Calculated properties

Q: What does GGA-PBEsol give for MgZnSe2 [R3m]?
A: The ΔEf is -0.92 eV/atom.

Task: estimate the GGA-PBEsol result for the (100) surface of theta-aluminium oxide (11.5 Å film).
Answer: mean nearest-neighbour distance 1.798 Å, z_max − z_min of the slab's atomic positions 9.657 Å and shortest interatomic distance 1.762 Å

Q: What does r²SCAN give for the (112̄0) surface of ordered In₀.₅Al₀.₅N [P3m1, no. 156] (8.3 Å film)?
A: The conduction band minimum below the vacuum level is 4.16 eV.

Q: What does GGA-PBEsol give for the (010) surface of GaNbO4 [Cmmm] (6.7 Å film)?
A: The IP is 7.27 eV.

Task: estimate the HSE06@PBE result for the (110) surface of zinc telluride (17.5 Å film).
Answer: theoretical direct gap Eg,dir 2.348 eV
In experiments on bulk ZnTe (F-43m), the band gap is 2.39 eV (2 K).

Task: estimate the LDA result for a free-standing 2D crystal of HfZr₂TiS₈ [Amm2, no. 38] (2 layers) (remark: doubtful).
Answer: conduction band minimum below the vacuum level 5.72 eV

Q: What does HSE03 give for VTaO₄ [Pmma, no. 51]?
A: The total magnetic moment per atom is 0.33 Bohr magnetons per atom.

Task: estimate the LDA result for a (101)-oriented film of PdPt (about 11 Å thick ({111} on the underlying cubic axes)).
Answer: density of states within about 0.2 eV of the Fermi energy 1.998 states/eV per atom

Task: estimate the PBE+D3(BJ) result for a sheet of Mo2SSe3 [Cm] (2 layers).
Answer: cleavage energy 0.57 J/m²

Q: What does PBE0@PBE give for CdZnGa₄O₈ [F4̄3m, no. 216]?
A: The theoretical Eg is 4.36 eV.

Task: estimate the GGA-PBEsol result for substitutional arsenic on the silicon site (As_Si) in nickel disilicide [Fm3̄m, no. 225] (1 in 16) (remark: doubtful: it includes the strain energy of another functional's geometry).
Answer: substitutional energy 0.90 eV

Q: What does HSE06 give for YScAl₂N₄ [Pmm2, no. 25]?
A: The theoretical Eg is 1.75 eV.

Task: estimate the GGA-PBE result for the (100) surface of Zr2Au [I4/mmm] (8.3 Å film).
Answer: workfunction 3.45 eV

Task: estimate the PBE0+D3(BJ)-ATM result for P substituting for O (3-fold site) in LaSc2RuO6 [R3] (1 in 24) (remark: doubtful).
Answer: theoretical maximum bandgap in the neighbourhood of the Fermi energy 2.270 eV

Q: What does PBE+D3(BJ) give for TaMoS3Se [P3m1]?
A: The cell length a is 3.257 Å and the lattice parameter c is 12.15 Å.

Q: What does rev-vdW-DF2 give for substitutional calcium on the cadmium site (Ca_Cd) in brucite-type CdH₂O₂ (1 in 9)?
A: The theoretical maximum bandgap in the neighbourhood of the Fermi energy is 1.810 eV and the theoretical energy gap between occupied and unoccupied states is 1.810 eV.
When CdH2O2 (P-3m1) is measured, the band gap is 4.45 eV (nanostructure, 40 nm, optical absorption).